[MACE-MPA-0 (machine-learned potential)] Ga2Al2PN3 (Amm2), Ama2 order: cell volume per atom = 13.2 Å³ per atom
[MACE-MPA-0 (machine-learned potential)] MgCdTi4O8 (F-43m): cell volume per atom = 11.7 Å³ per atom
[DFT (PBEsol)] TaNb3C4 (Pmm2), ε_biax = +3.6% in the (100) plane: cell volume per atom = 11.8 Å³ per atom
[MEAM (force field)] wurtzite AlN (P63mc), ε_biax = -2% in the (0001) plane: cell volume per atom = 10.2 Å³ per atom; vs experiment: unstrained AlN (P63mc): volume 10.43 Å³/atom (diffraction)
[DFT (LDA)] Hg2ZnSe2Te (Immm): cell volume per atom = 22.3 Å³ per atom
[MACE-MPA-0 (machine-learned potential)] In5BN6 (Pmm2): cell volume per atom = 14.2 Å³ per atom
[EAM (force field)] Fe3Pd5 (Pmm2): cell volume per atom = 13.6 Å³ per atom
[PBE+D3(BJ)] BiSbTe3 (C2/m): cell volume per atom = 31.7 Å³ per atom
[DFT (LDA)] NiAs-type MnSe: cell volume per atom = 17.3 Å³ per atom; vs experiment: MnSe (P63mc): volume 24.70 Å³/atom (diffraction)
[MACE-MPA-0 (machine-learned potential)] AuBr (I41/amd): cell volume per atom = 32.1 Å³ per atom; vs experiment: volume 27.85 Å³/atom (diffraction)
[SevenNet-0 (machine-learned potential)] MoFeGa (I4mm), [001] axis strained uniaxially by +3.6% (remark: doubtful: it relaxed to a cell whose proportions differ from the given one's by over 8%): cell volume per atom = 13.7 Å³ per atom
[SevenNet-0 (machine-learned potential)] Hf2ZrCN2 (C2), ε_biax = +1.2% in the (001) plane: cell volume per atom = 12.4 Å³ per atom